First-principles data

formula	symmetry	method	volume per atom [Å³/atom]	measured
Au₃Li	I4/mmm	DFT (r2SCAN)	16.4	Au3Li (Pm-3m): volume = 15.68 Å³/atom (diffraction)
Zr₅Sc₂Li₂N₈	P3m1	DFT (PBEsol)	11.1	-
AgCuMgSiS4	Pc	hybrid DFT (HSE06)	20.4	-
Zr₃N	R3̄c	DFT (r2SCAN)	18.2	-
Mg7Be15In2Te24	P1	DFT (r2SCAN)	26.7	-
AlHgCuTe₃	C222₁	r²SCAN+rVV10	29.4	-
RhRu₃Si₄	Im3̄m	DFT (r2SCAN)	12.5	-
BeZnF₄	P3₁21	DFT (r2SCAN)	12.6	-